Simulation summary

A15 Cr3Ge, vanadium-for-Cr substitution, x_V = 8.33% | r2SCAN+rVV10 | DOS near EF (about ±0.4 eV) 0.683 states/eV per atom
L12 SnMg3, neutral Mg antisite on the Sn site, 32 atoms/cell | LAK (remark: doubtful) | DOS near EF (about ±0.4 eV) 0.403 states/eV per atom
TiScN2 [P4/mmm, no. 123] | GGA-PBE | DOS near EF (about ±0.4 eV) 0.291 states/eV per atom | max. Γ phonon freq. (computed cell) 581.1 1/cm | energy relative to the composition-weighted average of ScN and TiN in their Fm-3m forms 27.88 meV per atom
Ca4InBi [P4mm], Hf substituting for Ca (next to 1 Bi, 8 Ca and 4 In), 1 in 16 | GGA-PBE (remark: doubtful) | DOS near EF (about ±0.4 eV) 0.794 states/eV per atom
ordered Hf0.8Zr0.2N [I4/m, no. 87] | r²SCAN | DOS near EF (about ±0.4 eV) 0.298 states/eV per atom
IrLaSi3 [I4mm, no. 107], neutral Ir vacancy, 25 atoms/cell | rSCAN | DOS near EF (about ±0.4 eV) 0.322 states/eV per atom
Co3Ir [P63/mmc], Zn substituting for Ir, 1 in 6 | GGA-PBE | DOS near EF (about ±0.4 eV) 1.284 states/eV per atom | spin polarization near the Fermi level -16.81 % | total spin moment per cell 29.44 μB | largest atomic spin magnetic moment 1.560 μB
Sn3La5 [P63/mcm, no. 193] | r²SCAN | DOS near EF (about ±0.4 eV) 0.901 states/eV per atom
Mo2Hf [Fd-3m, no. 227], neutral Hf vacancy, 24 atoms/cell | GGA-PBEsol | DOS near EF (about ±0.4 eV) 0.794 states/eV per atom
PbSiGe2 [R3m, no. 160], Sn-for-Pb substitution, 1 in every 7 substituted | GGA-PBEsol | DOS near EF (about ±0.4 eV) 0.158 states/eV per atom
niobium disulfide, neutral Nb antisite on the S site in a sheet, 36 atoms/cell | GGA-PBEsol | DOS near EF (about ±0.4 eV) 0.581 states/eV per atom
C14 YMg2 | GGA-PBE | DOS near EF (about ±0.4 eV) 0.995 states/eV per atom
RuTiBa2O6 [P4/mmm, no. 123], H-for-O substitution (next to 1 Ru and 1 Ti), x_H = 8.33% | GGA-PBEsol | DOS near EF (about ±0.4 eV) 0.332 states/eV per atom | spin polarization near the Fermi level -0.95 % | total spin moment per cell 0.726 μB | largest atomic spin magnetic moment 0.281 μB
aluminum [Fm-3m, no. 225] | GGA-PBE | DOS near EF (about ±0.4 eV) 0.404 states/eV per atom | G_VRH 32.38 GPa | polycrystalline Young's modulus (Hill) 85.28 GPa | c11 118.6 GPa | c12 57.03 GPa | c44 33.48 GPa [experimental value: shear modulus = 26 GPa (fcc), Young's modulus = 70 GPa (thin rod), C11 = 106.8 GPa (fcc, single crystal), C12 = 61.3 GPa (cubic, single crystal, 298 K), C44 = 28 GPa (fcc, single crystal, 300 K, literature measurements)]
Ta4C3Si [P63/mmc, no. 194], As-for-Si substitution, x_As = 16.7% | r²SCAN | DOS near EF (about ±0.4 eV) 0.329 states/eV per atom
AlCu [R-3m], Zn substituting for Al, 1 in 16 | GGA-PBE | DOS near EF (about ±0.4 eV) 0.321 states/eV per atom
NiFe3P2 [Pmn21, no. 31] | WC | DOS near EF (about ±0.4 eV) 0.656 states/eV per atom | spin polarization near the Fermi level -44.66 % | largest atomic spin magnetic moment 1.696 μB
Ru3Co3Lu2B4 [Cmmm, no. 65] | GGA-PBE | DOS near EF (about ±0.4 eV) 0.530 states/eV per atom
V2Co3Si4 [P-3m1, no. 164], Pd-for-Co substitution (next to 4 Si and 4 V), x_Pd = 16.7% | LAK | DOS near EF (about ±0.4 eV) 0.507 states/eV per atom
CsCl-type SiCo, Li-for-Co substitution, 1 in every 16 substituted | GGA-PBE (remark: doubtful) | DOS near EF (about ±0.4 eV) 0.622 states/eV per atom | spin polarization near the Fermi level -33.01 % | total spin moment per cell 7.826 μB
TaW [P2/m], Nb substituting for Ta (next to 2 Ta and 6 W), 1 in 16 | r²SCAN | DOS near EF (about ±0.4 eV) 0.727 states/eV per atom
ZrTi7N4 [Amm2], neutral Ti vacancy (site 3 of 4), 24-atom cell | DFT-LDA | DOS near EF (about ±0.4 eV) 0.661 states/eV per atom
MoNbS2Se2 [P-6m2, no. 187] | GFN1-xTB (tight binding) (remark: doubtful: it relaxed to a cell whose proportions differ from the given one's by over 8%) | DOS near EF (about ±0.4 eV) 0.592 states/eV per atom
AlSrSi [P-6m2, no. 187], Sb-for-Si substitution, 1 in every 8 substituted | GGA-PBE | DOS near EF (about ±0.4 eV) 0.392 states/eV per atom